PBEsol gives Cu<sub>2</sub>HgSnSe<sub>4</sub> (Amm2, #38) an electronic density of states near the Fermi level (within about 0.4 eV) of 0.325 states/eV per atom and an energy relative to the ordered I-42m structure of 42.54 meV/atom.
r²SCAN predicts that Pt<sub>7</sub>Ni<sub>5</sub> (Pmm2, #25) (-2% biaxial strain in the (010) plane) has an electronic density of states near the Fermi level (within about 0.4 eV) of 0.840 states/eV per atom, a spin polarization around the Fermi energy of -39.59 % and a max. atomic spin moment m<sub>s</sub> of 1.075 μ_B.
r²SCAN predicts that La2GaAl2Sn (P-6m2) (P-6m2 order with 62% unlike pairs) has an electronic density of states near the Fermi level (within about 0.4 eV) of 0.400 states/eV per atom and an E<sub>rel</sub> (reference: P-6m2 ordering, 25% unlike pairs) of -19.65 meV/atom.
HSE06 gives La<sub>8</sub>P<sub>4</sub>Se<sub>2</sub>S (C2/m, #12) (-0.8% uniaxial strain along [010]) an electronic density of states near the Fermi level (within about 0.4 eV) of 0.421 states/eV per atom, an E<sub>strained</sub> − E<sub>unstrained</sub> of 0.897 meV/atom and an axial stress under uniaxial loading (tensile positive) of -1.267 GPa.
PBEsol gives MnPd (P4/mmm, #123) an electronic density of states near the Fermi level (within about 0.4 eV) of 0.544 states/eV per atom, a max. atomic spin moment m<sub>s</sub> of 3.637 μ_B, a MAE per atom (> 0 for easy axis) of -0.156 meV/atom, a uniaxial magnetocrystalline anisotropy constant K<sub>u</sub> (positive for easy axis) of -1.795 MJ/m³ and an element-resolved orbital moment for the most magnetic element of 0.011 μ_B. In the lab, MnPd (CuAuI type, P4/mmm) shows an ordered moment of 4.4 μB (for Mn, 298 K, neutron diffraction).
PBEsol gives Ni5Si (Pmmn) (spins ferromagnetic) an electronic density of states near the Fermi level (within about 0.4 eV) of 1.245 states/eV per atom, a spin polarization around the Fermi energy of -4.22 % and a max. atomic spin moment m<sub>s</sub> of 0.060 μ_B.
PBEsol predicts that Ta<sub>3</sub>WAs<sub>4</sub> (Cc, #9) has an electronic density of states near the Fermi level (within about 0.4 eV) of 0.418 states/eV per atom.
LDA gives CrSb<sub>2</sub> (chromium diantimonide) (Pnn2, #34) (-1% uniaxial strain along [100]) an electronic density of states near the Fermi level (within about 0.4 eV) of 0.429 states/eV per atom and a max. atomic spin moment m<sub>s</sub> of 2.895 μ_B. Experimentally, unstrained CrSb2 (phase not stated) has an ordered moment of 1.94 μB (for Cr, 4 K, neutron diffraction).
PBEsol+SOC gives TaMnNiRh (I-4m2, #119) an electronic density of states near the Fermi level (within about 0.4 eV) of 0.838 states/eV per atom, a max. atomic spin moment m<sub>s</sub> of 2.392 μ_B and a maximum absolute m<sub>orb</sub> over all atomic sites of 0.034 μ_B.
r2SCAN+D3(BJ) predicts that HfZr<sub>5</sub>N<sub>6</sub> (P-62m, #189) (on the lattice of HfZr5O6) has an electronic density of states near the Fermi level (within about 0.4 eV) of 0.438 states/eV per atom.
TM predicts that LaMn<sub>2</sub>Si<sub>2</sub>N (Cmmm, #65) (+1% uniaxial strain along [100]) has an electronic density of states near the Fermi level (within about 0.4 eV) of 0.580 states/eV per atom and a max. atomic spin moment m<sub>s</sub> of 2.201 μ_B.
LDA predicts that Ti<sub>8</sub>Ir<sub>3</sub>Cu<sub>5</sub> (P4mm, #99) (on the lattice of Ti8Co3Cu5) has an electronic density of states near the Fermi level (within about 0.4 eV) of 0.842 states/eV per atom.
GFN1-xTB (tight binding) gives NbMo<sub>3</sub>S<sub>2</sub>Se<sub>6</sub> (P3m1, #156) (remark: doubtful: it relaxed to a cell whose proportions differ from the given one's by over 8%) an electronic density of states near the Fermi level (within about 0.4 eV) of 0.277 states/eV per atom.
PBEsol gives Ba4Pd4Li3AgZn4 (R3m) an electronic density of states near the Fermi level (within about 0.4 eV) of 0.514 states/eV per atom, a Voigt–Reuss–Hill shear modulus of 16.15 GPa, a Young's modulus E in the Hill approximation of 42.99 GPa, an elastic stiffness c11 of 82.06 GPa, an elastic stiffness c12 of 43.29 GPa and an elastic stiffness c13 of 22.42 GPa.
MGGAC predicts that güggenite (MgCu<sub>2</sub>O<sub>3</sub>) has an electronic density of states near the Fermi level (within about 0.4 eV) of 0.352 states/eV per atom.
r2SCAN+D3(BJ) gives InBi<sub>4</sub>Se<sub>7</sub> (P-3m1, #164) (remark: doubtful: the average over energy may be far from the value at the Fermi level itself, and can even change the other way) an electronic density of states near the Fermi level (within about 0.4 eV) of 0.237 states/eV per atom.
PBEsol predicts that paramelaconite (Cu<sub>4</sub>O<sub>3</sub>) (+0.75% uniaxial strain along [100]) has an electronic density of states near the Fermi level (within about 0.4 eV) of 0.444 states/eV per atom, a spin polarization around the Fermi energy of 3.39 % and a max. atomic spin moment m<sub>s</sub> of 0.275 μ_B. As measured, Cu4O3 (I41/amd) has an ordered moment of 0.46 μB (for Cu, on Cu²⁺, the only magnetic site, by neutron diffraction, on a natural single crystal).
r²SCAN predicts that Co<sub>2</sub>AlInO<sub>8</sub> (P-1, #2) has an electronic density of states near the Fermi level (within about 0.4 eV) of 0.346 states/eV per atom, a spin polarization around the Fermi energy of -96.61 % and a max. atomic spin moment m<sub>s</sub> of 0.867 μ_B.
BEEF-vdW predicts that V<sub>4</sub>CoNi<sub>3</sub>Si<sub>4</sub> (Pmm2, #25) has an electronic density of states near the Fermi level (within about 0.4 eV) of 0.682 states/eV per atom.
r²SCAN gives Ir<sub>4</sub>Mn (C2/m, #12) (at 2 GPa) an electronic density of states near the Fermi level (within about 0.4 eV) of 0.793 states/eV per atom and a max. atomic spin moment m<sub>s</sub> of 3.528 μ_B.
r2SCAN+D3(BJ) predicts that TaWSSe<sub>3</sub> (P-3m1, #164) (at 4 GPa) has an electronic density of states near the Fermi level (within about 0.4 eV) of 0.317 states/eV per atom.
r²SCAN predicts that Ti5Co6Ni (Immm) has an electronic density of states near the Fermi level (within about 0.4 eV) of 0.739 states/eV per atom.
AM05+SOC predicts that NpH3 (P-3m1) has an electronic density of states near the Fermi level (within about 0.4 eV) of 1.055 states/eV per atom, a max. atomic spin moment m<sub>s</sub> of 3.090 μ_B and a maximum absolute m<sub>orb</sub> over all atomic sites of 2.962 μ_B.
r²SCAN gives BaSr<sub>2</sub>RuSb<sub>2</sub>O<sub>6</sub> (P3m1, #156) (+2% biaxial strain in the (0001) plane) an electronic density of states near the Fermi level (within about 0.4 eV) of 0.309 states/eV per atom, an E<sub>strained</sub> − E<sub>unstrained</sub> of 7.429 meV/atom and a mean biaxial stress (tension positive) of 3.750 GPa.